molybdenum phosphide (MoP) in P-6m2, +2.25% shear deformation between [11-20] and [1-100] | vdW-DF-C09 (remark: without LO-TO splitting) | highest optical phonon frequency at Γ 412 1/cm [experimental value: unstrained MoP (P-6m2): highest zone-centre phonon = 409 cm⁻¹ (single crystal, Raman at room temperature)]
Sr4Mg2Sb3As in Cm | r²SCAN (remark: without LO-TO splitting) | highest optical phonon frequency at Γ 259 1/cm
InGa2Ge in P4/mmm | GGA-PBEsol (remark: without LO-TO splitting) | highest optical phonon frequency at Γ 144 1/cm
Al2BP2As in I-4m2, uniaxial strain ε = +2% along [100] | r²SCAN (remark: without LO-TO splitting) | highest optical phonon frequency at Γ 632 1/cm
Cu2BiAlOSe3 in P1 | r²SCAN (remark: without LO-TO splitting) | highest optical phonon frequency at Γ 755 1/cm
SrCaGe in F-43m | PET-OMat-S (machine-learned potential) (remark: without LO-TO splitting) | highest optical phonon frequency at Γ 152 1/cm
BaAgAuS2 in Cmme | GGA-PBEsol (remark: without LO-TO splitting) | highest optical phonon frequency at Γ 342 1/cm
Cd5Se3Te2 in Imm2, biaxial ε_∥ = +0.8%, (010) plane | bond-order (force field) (remark: without LO-TO splitting) | highest optical phonon frequency at Γ 220 1/cm
Ba2Rh in P-3m1, in the Ba2Au lattice | HISS+SOC (remark: without LO-TO splitting) | highest optical phonon frequency at Γ 93 1/cm
Hf2ZrAl in P4/mmm | rev-vdW-DF2 (remark: without LO-TO splitting) | highest optical phonon frequency at Γ 249 1/cm
Cd4SSeTe2 in P3m1 | PET-MAD-S 1.6 (machine-learned potential) (remark: without LO-TO splitting) | highest optical phonon frequency at Γ 265 1/cm
rock salt calcium oxide, at a pressure of 4 GPa | r²SCAN (remark: without LO-TO splitting) | highest optical phonon frequency at Γ 307 1/cm [experimental value: CaO (Fm-3m) at ambient pressure: highest zone-centre phonon = 295 cm⁻¹ (infrared dielectric response)]
HgZn3S3Se in P3m1 | r²SCAN (remark: doubtful: two programs disagree under PBEsol; without LO-TO splitting) | highest optical phonon frequency at Γ 335 1/cm
YZr4O9 in P1 | GGA-PBEsol (remark: without LO-TO splitting) | highest optical phonon frequency at Γ 647 1/cm
Hf5Pt3 in P-4m2, uniaxial strain ε = +1% along [001] | PET-MAD-S 1.6 (machine-learned potential) (remark: without LO-TO splitting) | highest optical phonon frequency at Γ 226 1/cm
silver tetrachloroaurate (AgAuCl4) in C2/c, biaxial ε_∥ = -1%, (001) plane | PET-OMAD-S+D3(BJ) (machine-learned potential) (remark: without LO-TO splitting) | highest optical phonon frequency at Γ 353 1/cm
Pb3MgSe4 in R-3m | PET-MAD-S 1.6 (machine-learned potential) (remark: without LO-TO splitting) | highest optical phonon frequency at Γ 242 1/cm
Mg2ZnO3 in Immm, at a pressure of 8 GPa | GGA-PBEsol (remark: without LO-TO splitting) | highest optical phonon frequency at Γ 517 1/cm
PbCdSn2Se4 in P2/m, biaxial ε_∥ = +1.6%, (001) plane | PET-OMAD-S (machine-learned potential) (remark: without LO-TO splitting) | highest optical phonon frequency at Γ 145 1/cm
KNa2P in Fm-3m | HSE (remark: without LO-TO splitting) | highest optical phonon frequency at Γ 170 1/cm
Nb3MoRu2 in P4/mmm | HSE (remark: without LO-TO splitting) | highest optical phonon frequency at Γ 266 1/cm
TaNb2P3 in Imm2 | SevenNet-l3i5+D3(BJ) (machine-learned potential) (remark: without LO-TO splitting) | highest optical phonon frequency at Γ 343 1/cm
CoBiS in Pmn21 | LDA (remark: without LO-TO splitting) | highest optical phonon frequency at Γ 354 1/cm
Cd5SSeTe3 in R3m | GGA-PBEsol (remark: without LO-TO splitting) | highest optical phonon frequency at Γ 268 1/cm